alpha-CsPbI3, at p = 3 GPa | PET-MAD-S 1.6+D3(BJ) (machine-learned potential) (remark: without LO-TO splitting) | highest-frequency Γ mode without LO–TO splitting 134 cm⁻¹
clausthalite (PbSe), ε_[110] = -0.8%, uniaxial | PET-MAD-S 1.6 (machine-learned potential) (remark: without LO-TO splitting) | highest-frequency Γ mode without LO–TO splitting 50 cm⁻¹ [observed: unstrained PbSe (NaCl type, Fm-3m): zone-centre TO phonon = 44 cm⁻¹ (77 K)]
CdTiO3 (R3c) | PBEsol (remark: without LO-TO splitting) | highest-frequency Γ mode without LO–TO splitting 772 cm⁻¹ [observed: CdTiO3 (R-3): highest zone-centre phonon = 694 cm⁻¹ (powder, Raman spectroscopy)]
Sr2GaTaO6 (Fm-3m) | PET-OMat-S (machine-learned potential) (remark: without LO-TO splitting) | highest-frequency Γ mode without LO–TO splitting 833 cm⁻¹